WC predicts that GaAl2P3 [P3m1] ((0001) plane strained biaxially by -3.6%) has a calculated smallest direct gap of 2.377 eV. BEEF-vdW gives Ta2Cu2In [I4/mmm] a density of states within about 0.2 eV of the Fermi energy of 0.922 states/eV per atom. PET-MAD-S 1.6 (machine-learned potential) predicts that Mg2Cd3SSe4 [Imm2] has a formation energy from the elements of -1.06 eV/atom. r²SCAN predicts that Pb4S3Te [Amm2] has a cell parameter a of 4.319 angstrom, a length of lattice vector b of 12.25 angstrom, a lattice parameter c of 8.759 angstrom, a ρ of 7.544 g/cm3 and a mean nearest-neighbor separation of 2.942 angstrom. PET-OMat-S (machine-learned potential) gives CsRbH2S2 [Pm] (+0.75% biaxial strain in the (100) plane) a min. optical phonon freq. at Γ (imag. as negative) of 36.93 cm-1. r²SCAN gives Cd5SSe3Te [R3m] (-2.4% uniaxial strain along [11-20]) an average lateral strain of 0.826 %. rVV10 gives MoS2 [R-3m] a density of states within about 0.4 eV of the Fermi energy of 0.501 states/eV per atom and a highest Gamma-point phonon wavenumber of the calculated cell of 375.7 cm-1. MN15 predicts that NaAgYInI6 [R3] ((0001) plane strained biaxially by +1%) has a calculated smallest direct gap of 4.715 eV. PET-MAD-S 1.6+D3(BJ) (machine-learned potential) predicts that SrHfF6 [R-3m] (remark: doubtful: the cell is unstable against strain in DFT) has an incompressibility of 66 GPa. vdW-DF-C09 predicts that ZnPb2Se3 [P-3m1] has an incompressibility of 61 GPa. PET-MAD-S 1.6 (machine-learned potential) gives Rb2Li3I5 [C2/m] a formation energy from the elements of -1.65 eV/atom. HSE predicts that Ra2MgCaSe4 [P2/m] (keeping the Ba2MgCaSe4 lattice) has a calculated energy band gap of 2.55 eV. PET-OMat-S (machine-learned potential) predicts that TaCu2Al [P4/mmm] (keeping the TaRh2Al lattice) (remark: without LO-TO splitting) has a highest-frequency Γ mode without LO–TO splitting of 249 cm-1. SG4 predicts that FrK2F3 [P-3m1] (+2.4% strain along the [0001] axis, no transverse cell relaxation) has a min. optical phonon freq. at Γ (imag. as negative) of 45.00 cm-1, an average high-frequency dielectric constant of 2.225, an isotropically averaged refractive index n(λ → ∞) of 1.492 and a Δn (ne − no) of -0.034. r2SCAN+rVV10 predicts that GaSCl [R3m] has a V/N of 23.2 A^3/atom. MS2 gives NiPSe [P3m1] (remark: doubtful: it includes the strain energy of another functional's geometry) a formation energy from the elements of -0.13 eV/atom. r²SCAN predicts that CaAgZnSi2 [I-4m2] ((001) plane strained biaxially by +3%) has an out-of-plane strain normal to (001) of -1.731 %. r2SCAN+D3(BJ) gives AlSeCl7 [P1] (at 2 GPa) a cell parameter a of 6.065 angstrom, a length of lattice vector b of 7.891 angstrom, a lattice parameter c of 9.322 angstrom, a ρ of 2.723 g/cm3, a mean nearest-neighbor separation of 2.141 angstrom and a d_min(Se–first shell) of 2.150 angstrom. In the lab, unstrained MgTe (P63mc) shows a volume of 32.42 Å³/atom (diffraction). r²SCAN predicts that wurtzite MgTe ((0001) plane strained biaxially by +0.75%) has a V/N of 34.0 A^3/atom. SCAN+rVV10 gives KHClI [Pm] a V/N of 35.1 A^3/atom. GGA-PBEsol predicts that RbKNaTaSe4 [I-4] (remark: doubtful: the cell and its end members may not have kept one structure) has a mixing energy relative to RbNa2TaSe4 and RbK2TaSe4 in the I-42m structure of -2.916 meV per atom. AM05+SOC predicts that MgVO2 [C2/m] (+1% uniaxial strain along [100]) has a net magnetization of 0.00 μB per atom. GGA-PBEsol predicts that Lu2BiSbO6 [R3] (+0.5% biaxial strain in the (0001) plane) has an out-of-plane strain normal to (0001) of -0.037 %. Measurements on C (diamond, Fd-3m) at ambient pressure find a highest zone-centre phonon of 1332 cm⁻¹ (single crystal, T2g, Raman). GFN1-xTB (tight binding) predicts that 3R graphite (C) (pressurized to 3 GPa) (remark: doubtful: the k-mesh, or the interpolation on it, may be too coarse; without LO-TO splitting) has a highest-frequency Γ mode without LO–TO splitting of 1506 cm-1. HSE predicts that GaAl3BAs5 [R3m] has a V/N of 21.1 A^3/atom. PET-OMat-S+D3(BJ) (machine-learned potential) gives B2Cl3I3 [Pm] a Hill shear modulus of 2.28 GPa, a VRH-averaged elastic modulus E of 6.02 GPa and a Poisson's ratio (Voigt–Reuss–Hill average) of 0.322. PBEsol+DMFT predicts that VTe2 [P-3m1] (sheared by +1.2% between the [1-100] and [0001] axes) has a largest persistent d-electron local moment in the paramagnet of 1.215 μ_B, a largest instantaneous d-electron local moment of 2.202 μ_B and a m*/m_band of 2.193. When unstrained Ba2LaBiO6 (monoclinic double perovskite, C2/m) is measured, the optical gap is 1.77 eV (powder, diffuse reflectance). HSE12 gives Ba2LaBiO6 [C2/m] (-1.5% uniaxial strain along [010]) a calculated smallest direct gap of 4.524 eV, an E(ε) − E(0) of 1.668 meV per atom and an applied uniaxial stress (σ > 0 for tension) of -2.127 GPa. In the lab, Sr2CuO3 (Immm) shows a band gap of 1.5 eV (single-chain cuprate). r2SCAN+rVV10 predicts that Sr2CuO3 [Immm] has a calculated energy band gap of 0.00 eV. rVV10 predicts that Hf5Ta3V4 [I4mm] has a density of states within about 0.4 eV of the Fermi energy of 1.331 states/eV per atom. r2SCAN+D3(BJ)-ATM predicts that YSc3O8 [Cm] ((010) plane strained biaxially by +0.8%) has a calculated smallest direct gap of 4.053 eV. BEEF-vdW predicts that TaNb6Zn [Pm-3] has a V/N of 18.0 A^3/atom.